Task: estimate the DFT (PBE) result for Y2HfGeO7 [No. 8] (at 5 GPa).
Answer: unit cell dimension a 25.83 angstrom, lattice parameter b 3.606 angstrom, unit-cell parameter c 5.820 angstrom, mass density 6.651 g/cc and ⟨d_NN⟩ 1.974 angstrom

Q: What does DFT (PBEsol) give for BaZrIn6 [No. 123] (-1% uniaxial strain along [001])?
A: The unit cell dimension a is 4.653 angstrom, the unit-cell parameter c is 9.211 angstrom, the mass density is 7.640 g/cc, the ⟨d_NN⟩ is 3.181 angstrom, the minimum first-shell coordination distance d_min of Ba is 3.290 angstrom and the longest Ba bond length in the first coordination shell is 3.408 angstrom.

Task: estimate the DFT (PBE) result for AlB3N4 [No. 156] (-2% biaxial strain in the (11-20) plane).
Answer: unit cell dimension a 2.671 angstrom, unit-cell parameter c 8.797 angstrom, mass density 3.479 g/cc, ⟨d_NN⟩ 1.565 angstrom, minimum first-shell coordination distance d_min of N 1.503 angstrom and longest N bond length in the first coordination shell 1.650 angstrom

Task: estimate the DFT (r2SCAN) result for Pt2Ge3 [No. 62] (+2.4% uniaxial strain along [001]).
Answer: unit cell dimension a 16.30 angstrom, lattice parameter b 3.421 angstrom, unit-cell parameter c 6.354 angstrom, mass density 11.40 g/cc, ⟨d_NN⟩ 2.513 angstrom and minimum first-shell coordination distance d_min of Ge 2.499 angstrom

Task: estimate the DFT (LDA) result for Na2Zn3Te4 [No. 215] (+1% biaxial strain in the (111) plane).
Answer: unit cell dimension a 6.355 angstrom, mass density 4.872 g/cc, ⟨d_NN⟩ 2.729 angstrom, minimum first-shell coordination distance d_min of Na 2.723 angstrom, longest Na bond length in the first coordination shell 2.812 angstrom and out-of-plane strain normal to (111) -1.620 %

Q: What does PBE+U give for BeGd2Ge3 [No. 69]?
A: The unit cell dimension a is 8.170 angstrom, the lattice parameter b is 8.223 angstrom and the unit-cell parameter c is 14.14 angstrom.

Q: What does DFT (r2SCAN) give for forsterite (Mg2SiO4) (+1.5% uniaxial strain along [100])?
A: The unit cell dimension a is 10.31 angstrom, the lattice parameter b is 5.939 angstrom, the unit-cell parameter c is 4.737 angstrom, the mass density is 3.220 g/cc, the ⟨d_NN⟩ is 1.757 angstrom and the minimum first-shell coordination distance d_min of Mg is 2.060 angstrom.
Experiment gives Mg2SiO4 (Pnma) a = 10.198, b = 5.983, c = 4.753 Å (neutron powder diffraction, on the paper's own axes). Experiment gives unstrained Mg2SiO4 (Pnma) a density of 3.2 g/cm³ (theoretical density).

Q: What does DFT (PBE) give for LiLaPbP2 [Pmmm] (+0.75% uniaxial strain along [100])?
A: The unit cell dimension a is 4.111 angstrom, the lattice parameter b is 4.164 angstrom, the unit-cell parameter c is 6.511 angstrom, the mass density is 6.183 g/cc, the ⟨d_NN⟩ is 2.706 angstrom and the minimum first-shell coordination distance d_min of La is 3.138 angstrom.

Q: What does DFT (PBEsol) give for K2BiCPO7 [No. 11] (+1.5% uniaxial strain along [100])?
A: The unit cell dimension a is 5.942 angstrom, the lattice parameter b is 7.093 angstrom, the unit-cell parameter c is 9.742 angstrom, the mass density is 3.578 g/cc, the ⟨d_NN⟩ is 1.700 angstrom and the minimum first-shell coordination distance d_min of C is 1.249 angstrom.

Task: estimate the DFT (r2SCAN) result for Nb3Au [Pm-3n] (-1% uniaxial strain along [111]).
Answer: unit cell dimension a 5.210 angstrom, mass density 11.17 g/cc, ⟨d_NN⟩ 2.681 angstrom, minimum first-shell coordination distance d_min of Nb 2.605 angstrom, longest Nb bond length in the first coordination shell 3.223 angstrom and strain averaged over the two transverse directions 0.401 %
When unstrained Nb3Au (A15, Pm-3n) is measured, a = 5.203 Å (arc-melted, annealed in vacuum 1 week at 1400 C).

Task: estimate the DFT (PBEsol) result for YTiO3 [No. 221].
Answer: unit cell dimension a 3.842 angstrom, mass density 5.412 g/cc and ⟨d_NN⟩ 2.080 angstrom

Q: What does DFT (PBE) give for Sc2In2AlN5 [No. 107]?
A: The unit cell dimension a is 3.207 angstrom, the unit-cell parameter c is 22.60 angstrom, the mass density is 5.952 g/cc, the ⟨d_NN⟩ is 2.159 angstrom, the minimum first-shell coordination distance d_min of N is 2.059 angstrom and the longest N bond length in the first coordination shell is 2.560 angstrom.

Task: estimate the DFT (PBE) result for Sc2AlN3 [No. 139] (+2.4% biaxial strain in the (110) plane).
Answer: unit cell dimension a 3.142 angstrom, unit-cell parameter c 13.38 angstrom, mass density 3.999 g/cc, ⟨d_NN⟩ 2.143 angstrom, minimum first-shell coordination distance d_min of Al 2.126 angstrom and longest Al bond length in the first coordination shell 2.263 angstrom

Task: estimate the DFT (r2SCAN) result for Zn2As2O7 [No. 12].
Answer: unit cell dimension a 6.651 angstrom, lattice parameter b 8.482 angstrom, unit-cell parameter c 4.807 angstrom, mass density 4.963 g/cc, ⟨d_NN⟩ 1.750 angstrom and conventional unit cell angle β 104.3 deg

Q: What does DFT (r2SCAN) give for Th2P2SeS [No. 11] (at 4 GPa)?
A: The unit cell dimension a is 8.015 angstrom, the lattice parameter b is 3.978 angstrom, the unit-cell parameter c is 8.186 angstrom, the mass density is 8.106 g/cc, the ⟨d_NN⟩ is 2.832 angstrom and the minimum first-shell coordination distance d_min of P is 2.614 angstrom.

Task: estimate the DFT (PBEsol) result for Fe3NiSi [P213].
Answer: unit cell dimension a 6.014 angstrom, mass density 7.766 g/cc, ⟨d_NN⟩ 2.358 angstrom, minimum first-shell coordination distance d_min of Fe 2.429 angstrom and longest Fe bond length in the first coordination shell 2.565 angstrom

Q: What does DFT (PBEsol) give for MnS [P63/mmc] (at 2 GPa)?
A: The unit cell dimension a is 3.156 angstrom, the unit-cell parameter c is 5.672 angstrom, the mass density is 5.905 g/cc, the ⟨d_NN⟩ is 2.309 angstrom and the average nearest-neighbor distance at the 8-coordinate Mn site is 2.441 angstrom.
Measurements on MnS (α, cubic, Fm-3m) at ambient pressure find a density of 4 g/cm³ (298 K).

Task: estimate the DFT (PBEsol) result for Nb3WO8 [No. 12].
Answer: unit cell dimension a 9.891 angstrom, lattice parameter b 5.640 angstrom, unit-cell parameter c 4.939 angstrom, mass density 7.117 g/cc, ⟨d_NN⟩ 1.999 angstrom and conventional unit cell angle β 90.21 deg

Q: What does DFT (PBEsol) give for La2RuAlO6 [No. 87] (+1.5% biaxial strain in the (001) plane)?
A: The unit cell dimension a is 5.494 angstrom, the unit-cell parameter c is 7.722 angstrom, the mass density is 7.151 g/cc, the ⟨d_NN⟩ is 2.019 angstrom, the minimum first-shell coordination distance d_min of Ru is 1.998 angstrom and the longest Ru bond length in the first coordination shell is 2.051 angstrom.

Task: estimate the DFT (PBEsol) result for Co3Pd [No. 44] (-3.6% biaxial strain in the (010) plane).
Answer: unit cell dimension a 2.472 angstrom, lattice parameter b 8.383 angstrom, unit-cell parameter c 4.241 angstrom, mass density 10.70 g/cc, ⟨d_NN⟩ 2.448 angstrom and minimum first-shell coordination distance d_min of Pd 2.437 angstrom

Q: What does DFT (PBEsol) give for 3R-CaSi2 (started as R-3m (form 1))?
A: The unit cell dimension a is 3.811 angstrom, the unit-cell parameter c is 15.68 angstrom, the mass density is 2.430 g/cc, the ⟨d_NN⟩ is 2.624 angstrom and the shortest Ca nearest-neighbor distance is 3.061 angstrom.
As measured, CaSi2 (R-3m) has a = 3.825, c = 15.882 Å (3-layer polytype, powder X-ray diffraction). As measured, CaSi2 (hexagonal, R-3m) has a density of 2.456 g/cm³.

Q: What does DFT (LDA) give for ZrMo2N3 [No. 182]?
A: The unit cell dimension a is 5.013 angstrom, the unit-cell parameter c is 5.705 angstrom, the mass density is 8.697 g/cc, the ⟨d_NN⟩ is 2.182 angstrom, the minimum first-shell coordination distance d_min of Mo is 2.167 angstrom and the longest Mo bond length in the first coordination shell is 2.212 angstrom.

Q: What does PBE+D3(BJ) give for NbSnS2Se2 [No. 10]?
A: The unit cell dimension a is 5.781 angstrom, the lattice parameter b is 3.581 angstrom, the unit-cell parameter c is 6.535 angstrom, the mass density is 5.324 g/cc, the ⟨d_NN⟩ is 2.535 angstrom and the conventional unit cell angle β is 90.31 deg.

Task: estimate the PBE+U result for NiGaAlO4 [No. 74].
Answer: unit cell dimension a 5.802 angstrom, lattice parameter b 6.026 angstrom and unit-cell parameter c 8.197 angstrom

Task: estimate the DFT (PBEsol) result for B5P3As2 [R3m] (-3% uniaxial strain along [0001]).
Answer: unit cell dimension a 3.282 angstrom, unit-cell parameter c 38.86 angstrom, mass density 4.080 g/cc, ⟨d_NN⟩ 1.947 angstrom, minimum first-shell coordination distance d_min of P 1.907 angstrom and longest P bond length in the first coordination shell 1.987 angstrom

Task: estimate the DFT (PBE) result for AuGaSTe [No. 160].
Answer: unit cell dimension a 4.240 angstrom, unit-cell parameter c 20.67 angstrom, mass density 6.599 g/cc and ⟨d_NN⟩ 2.432 angstrom

Q: What does DFT (LDA) give for MgZn2S3 [Cm] (Imm2 order)?
A: The unit cell dimension a is 6.621 angstrom, the lattice parameter b is 11.46 angstrom, the unit-cell parameter c is 3.809 angstrom, the mass density is 3.527 g/cc and the ⟨d_NN⟩ is 2.317 angstrom.

Task: estimate the PBE+U result for MnFeB2O6 [No. 2].
Answer: unit cell dimension a 4.631 angstrom, lattice parameter b 4.664 angstrom and unit-cell parameter c 5.538 angstrom

Q: What does DFT (PBEsol) give for spinel MgNi2O4 (no spin)?
A: The unit cell dimension a is 8.181 angstrom, the mass density is 4.990 g/cc and the ⟨d_NN⟩ is 1.942 angstrom.

Q: What does DFT (PBEsol) give for Cu12AlZnBi2 [No. 187]?
A: The unit cell dimension a is 5.493 angstrom, the unit-cell parameter c is 8.382 angstrom, the mass density is 9.650 g/cc, the ⟨d_NN⟩ is 2.555 angstrom, the minimum first-shell coordination distance d_min of Al is 2.620 angstrom and the longest Al bond length in the first coordination shell is 2.752 angstrom.

Q: What does DFT (r2SCAN) give for tetragonal Ruddlesden-Popper Sr3Hf2O7 [No. 139] (at 4.5 GPa)?
A: The unit cell dimension a is 4.058 angstrom, the unit-cell parameter c is 20.69 angstrom, the mass density is 7.133 g/cc, the ⟨d_NN⟩ is 2.163 angstrom, the minimum first-shell coordination distance d_min of Hf is 2.030 angstrom and the longest Hf bond length in the first coordination shell is 2.059 angstrom.

Task: estimate the DFT (PBEsol) result for Y3Sc2InN6 [No. 8].
Answer: unit cell dimension a 17.12 angstrom, lattice parameter b 3.331 angstrom, unit-cell parameter c 5.780 angstrom, mass density 5.926 g/cc, ⟨d_NN⟩ 2.299 angstrom and conventional unit cell angle β 109.2 deg